[r²SCAN] ε-bismuth trioxide [Pccn]: net magnetization = 0.00 μB/atom
[r²SCAN] Al1 Pt1 U1 [P-62m]: net magnetization = 0.00 μB/atom; vs experimental value: saturation moment per atom = 0.46 μB (magnetisation along the easy c axis)
[r²SCAN] P2 Pr3 Pt1 [Cmcm] (remark: 4f moments left out): net magnetization = 0.00 μB/atom
[r²SCAN+rVV10] Ba1 Be1 Pt1 [Cmce]: net magnetization = 0.00 μB/atom
[r²SCAN+rVV10] YPt [Pm-3m]: net magnetization = 0.00 μB/atom
[r²SCAN+rVV10] Th2Ge2Sb [I4/mmm]: net magnetization = 0.00 μB/atom
[GGA-PBE] LiIr3 [P-6m2]: net magnetization = 0.00 μB/atom
[HSE06+D3] Al1 Cu1 Se4 Si1 [I222]: net magnetization = 0.00 μB/atom
[r²SCAN+rVV10] Hg2PdCl7 [P-1]: net magnetization = 0.00 μB/atom
[GGA-PBEsol] lanthanum oxyfluoride [Fddd]: net magnetization = 0.00 μB/atom
[r²SCAN+rVV10] Ba1 Cs1 Sb1 [Pnma]: net magnetization = 0.00 μB/atom
[r²SCAN] Ca5Pt2Bi [I4/mcm]: net magnetization = 0.00 μB/atom